DFT-HSE06 gives Al2 Fe1 Ir2 Mn1 Nb2 in P-4m2 (+0.75% equibiaxial strain in (001)) a magnetic moment of 0.1 μB/atom.
rev-vdW-DF2 predicts that the niobium sulfide NbS2 in R-3m has a formation energy of -1.2 eV/atom. In the lab, NbS2 (phase not stated) shows a formation enthalpy of -356 kJ/mol (298.15 K).
v2-sregTM gives the manganese sulfide MnS in I-4m2 a hole mass (harmonic mean over directions) of 1.248 m_e and a largest spin moment on one atom of 4.160 μB. Experimentally, MnS (α, Fm-3m) has an ordered moment of 5 μB (for Mn, 4.2 K).
DFT-r2SCAN gives the Mo-Co-Ni compound Mo2Co3Ni3 in P-6m2 (using the Mo2Ru3Ni3 cell parameters) a computed band gap of 0.0 eV.
r2SCAN+D3(BJ) predicts that C5 Fe1 O5 in C2/c (under an applied pressure of 1.5 GPa) has a volume of 14 Å³/atom. In the lab, C5 Fe1 O5 (C2/c) at ambient pressure shows a volume of 16.01 Å³/atom (diffraction).
ωB97X predicts that ordered Hf0.5Ti1.5SiC3 in P3m1 has a computed smallest direct gap of 5.711 eV.
MACE-MPA-0 (machine-learned potential) gives CsGeBiI6 in P-31c a volume of 53 Å³/atom.
MS-PBEl gives Mn3Al in P63/mmc (on the lattice of Mn3Ga) a density of states within about 0.2 eV of the Fermi level of 0.865 states/eV per atom, a spin polarisation near the Fermi level of 0.00 % and a largest spin moment on one atom of 1.853 μB.
PBE0 predicts that BaTiSe3 in P3m1 (+4.5% shear strain between [0001] and [11-20]) has a computed band gap of 1.9 eV. As measured, unstrained BaTiSe3 (P31c) has a band gap of 0.2 eV (lowest absorption edge in polarised infrared transmission).
DSH predicts that CaIrO3-type Al2O3 in Cmcm (at 6 GPa) has a computed band gap of 8.3 eV. Experimentally, Al2O3 (phase not stated) at ambient pressure has a band gap of 9.0 eV (bulk).
SevenNet-0 (machine-learned potential) predicts that Br2 I4 Nb1 Rb2 in C2/m (ε_[100] = +1.5%, uniaxial) has an energy relative to the unstrained cell of 0.184 meV/atom and a uniaxial stress, positive in tension of 0.092 GPa.
HSE06+D3 predicts that As1 F3 in Ama2 has a computed smallest direct gap of 7.127 eV and a median energy of the optical transitions of 11.68 eV.
DFT-HSE06 gives chalcopyrite CuAlS2 a computed band gap of 3.2 eV. When CuAlS2 (I-42d) is measured, the band gap is 3.49 eV (chalcopyrite, direct).
DFT-HSE06 predicts that the hafnium nickel germanide HfNi6Ge6 in P6/mmm has a density of states within about 0.4 eV of the Fermi level of 0.388 states/eV per atom.
PET-OMat-S (machine-learned potential) predicts that tetragonal BaO2 has a bulk modulus of 66 GPa. Experiment gives it a bulk modulus of 105 GPa.
DFT-PBEsol predicts that the calcium yttrium cobalt silicide CaYCo2Si in Imm2 has a bulk modulus of 85 GPa.
r2SCAN+D3(BJ) predicts that Bi1 In2 Sb1 Te6 in Cm has a density of states within about 0.2 eV of the Fermi level of 0.098 states/eV per atom.
DFT-HSE06 predicts that La3Pt3InGaSn in Pm (-4.5% biaxial strain in the (100) plane, other dimensions held) has a computed band gap of 0.0 eV.
LAK predicts that the Co-Pd compound Co5Pd in P-3m1 has a magnetic moment of 1.6 μB/atom.
EAM (force field) predicts that the Ti-W-Al compound Ti2WAl2 in C2/m (remark: doubtful: it relaxed to a cell whose proportions differ from the given one's by over 8%) has a bulk modulus of 88 GPa.
rVV10 predicts that C6H8B2Te4 in P-1 has a volume of 16 Å³/atom.
MACE-MPA-0 (machine-learned potential) gives the Nb-W-Mo compound Nb4W3Mo2 in P-3m1 a shear modulus (Hill average) of 91.03 GPa, a Young's modulus (Hill average) of 246.1 GPa, an elastic constant C11 of 396.1 GPa, an elastic constant C12 of 205.9 GPa, an elastic constant C13 of 232.6 GPa and an elastic constant C33 of 352.3 GPa.
DFT-HSE06 gives the Hf-Pt-Pd compound Hf4PtPd in P4/mmm (+1.5% equibiaxial strain in (001)) a density of states within about 0.2 eV of the Fermi level of 0.430 states/eV per atom.
HSEsol+SOC gives the cobalt titanium telluride CoTi2Te4 in C2/m a volume of 21 Å³/atom.